CaSi2Sb (P21, monoclinic) was studied in DFT (r2SCAN), where its formation enthalpy equals -0.48 eV atom⁻¹.

Within r2SCAN+rVV10, NaBiO2 (Cc, monoclinic) is found to have a formation enthalpy of -1.50 eV atom⁻¹.

Within DFT (r2SCAN), ZrTaN3 (Cmcm, orthorhombic) is found to have a formation enthalpy of -1.52 eV atom⁻¹.

Ga2TaSe5 (P-1, triclinic) was studied in r2SCAN+rVV10, where its formation enthalpy equals -0.70 eV atom⁻¹.

Within r2SCAN+rVV10, ScNiAg3Bi3 (P3m1, trigonal) is found to have a formation enthalpy of -0.02 eV atom⁻¹.

SiSe (P-1, triclinic) was studied in r2SCAN+rVV10, where its formation enthalpy equals -0.35 eV atom⁻¹.

Within DFT (r2SCAN), ZrIn2 (I41/amd, tetragonal) is found to have a formation enthalpy of -0.40 eV atom⁻¹. As measured, it has a formation enthalpy of -114.6 kJ/mol, or -0.3959 eV/atom (298 K, drop solution calorimetry in liquid aluminium).

MgMnN2 (I-4, tetragonal) was studied in DFT (r2SCAN), where its formation enthalpy equals -0.60 eV atom⁻¹.

Co3RhSi2 (Pmn21) was studied in DFT (r2SCAN), where its formation enthalpy equals -0.41 eV atom⁻¹.

Fe2Ga3Al5 (P4/mmm) was studied in DFT (r2SCAN), where its formation enthalpy equals -0.02 eV atom⁻¹.

In2AlAsSe3 (Cm, monoclinic) was studied in r2SCAN+rVV10, where its formation enthalpy equals -0.67 eV atom⁻¹.

Within DFT (r2SCAN), KAl2TaO6 (C2/m) is found to have a formation enthalpy of -3.08 eV atom⁻¹.

Within r2SCAN+U, La2CuFeO6 (P21/c) is found to have a formation enthalpy of -2.57 eV atom⁻¹.

Within r2SCAN+U, LaCoInO5 (C2/c) is found to have a formation enthalpy of -2.05 eV atom⁻¹.

Within r2SCAN+rVV10, InSb (Pnnm, orthorhombic) is found to have a formation enthalpy of -0.11 eV atom⁻¹. In the lab, InSb (cubic, F-43m) shows a formation enthalpy of -30.5 kJ/mol (298 K).

Cd2SeI2 (P-3m1, trigonal) was studied in r2SCAN+D4, where its formation enthalpy equals -0.69 eV atom⁻¹.

Within DFT (r2SCAN), CuSc3O5 (P21/m) is found to have a formation enthalpy of -3.24 eV atom⁻¹.

Within DFT (r2SCAN), Ca5VP4 (P21/m, monoclinic) is found to have a formation enthalpy of -1.08 eV atom⁻¹.

Within r2SCAN+U, NiSiO4 (P-1, triclinic) is found to have a formation enthalpy of -1.95 eV atom⁻¹.

LiUVO6 (P21/c, monoclinic) was studied in DFT (r2SCAN), where its formation enthalpy equals -2.83 eV atom⁻¹.

Zr2GeN4 (I-42d, tetragonal) was studied in DFT (r2SCAN), where its formation enthalpy equals -1.15 eV atom⁻¹.

Within DFT (r2SCAN), NbB (I41/amd) is found to have a formation enthalpy of -0.83 eV atom⁻¹.

Within DFT (r2SCAN), Cs2HgPb (I-42d, tetragonal) is found to have a formation enthalpy of -0.28 eV atom⁻¹.

Bi2RuO5 (P-1) was studied in r2SCAN+rVV10, where its formation enthalpy equals -1.25 eV atom⁻¹.